vdW-DF-C09 predicts that B substituting for C in dolomite CaMgC2O6 (R-3) (1 in 8) has a M_tot per cell of 1 Bohr magnetons and a largest local spin magnetic moment μ_spin of 0.283 Bohr magnetons. GGA-PBE gives RbO3Cl (R3m) a mean atomic volume of 19.6 Å3/atom. In the lab, it shows a volume of 17.51 Å³/atom (diffraction). r2SCAN+rVV10 gives a sheet of Sb4Se3Te3 (Cm) (2 layers) (remark: doubtful) a CBM depth below vacuum of 4.86 eV. GGA-PBE predicts that SnGe (I-4m2) has a mean atomic volume of 23.8 Å3/atom.